{"formula": "VO2F", "sg": "Imma", "xc": "hybrid DFT (HSE06)", "theoretical bandgap energy [eV]": 1.42}
{"formula": "Ga3Al2N4P", "sg": "Cm", "case": "(010) biaxial strain, ε = +2%", "xc": "DFT-PBEsol", "theoretical bandgap energy [eV]": 0.00}
{"formula": "Ga4CN2O", "sg": "I-42m", "case": "at the lattice parameters of Al4CN2O", "xc": "r2SCAN+SOC", "theoretical bandgap energy [eV]": 2.47}
{"formula": "Ti3MoCuNi", "sg": "I4/mmm", "xc": "HSE12s", "theoretical bandgap energy [eV]": 0.00}
{"formula": "NbRu3Al2", "sg": "Cmmm", "xc": "HSEsol", "theoretical bandgap energy [eV]": 0.00}
{"formula": "ε-TaN", "sg": "P-62m", "case": "(0001) biaxial strain, ε = -0.8%", "xc": "HISS+SOC", "theoretical bandgap energy [eV]": 0.00, "expt.": "unstrained TaN (ε, hexagonal, P-62m): band gap = 0 eV (a metal, no gap)"}
{"formula": "ZnSe", "case": "at p = 0.5 GPa", "xc": "hybrid DFT (HSE06)", "theoretical bandgap energy [eV]": 2.41, "expt.": "ZnSe (zincblende, F-43m) at ambient pressure: band gap = 2.82 eV (direct)"}
{"formula": "TiNbRu3Ga", "sg": "Amm2", "xc": "mTASK", "theoretical bandgap energy [eV]": 0.00}
{"formula": "TlCdInI2Br4", "sg": "C2", "xc": "DFT-PBEsol", "theoretical bandgap energy [eV]": 1.89}
{"formula": "YCuZnAl2", "sg": "I4mm", "xc": "SCAN", "theoretical bandgap energy [eV]": 0.00}
{"formula": "Au2AgIn", "sg": "P4/mmm", "xc": "AM05", "theoretical bandgap energy [eV]": 0.00}
{"formula": "Ca4Ni", "sg": "Pm-3m", "xc": "HISS", "theoretical bandgap energy [eV]": 0.00}
{"formula": "BaSr2S3", "sg": "Immm", "xc": "HSEsol", "theoretical bandgap energy [eV]": 3.13}
{"formula": "BaLa2SnO6", "sg": "R3", "xc": "DFT (r2SCAN)", "theoretical bandgap energy [eV]": 3.82}
{"formula": "half-Heusler TiIrSb", "sg": "F-43m", "xc": "DFT (r2SCAN)", "theoretical bandgap energy [eV]": 1.09, "expt.": "optical gap = 2.4 eV (diffuse reflectance)"}
{"formula": "LuNi2Si2", "sg": "I4/mmm", "xc": "OFR2", "theoretical bandgap energy [eV]": 0.00}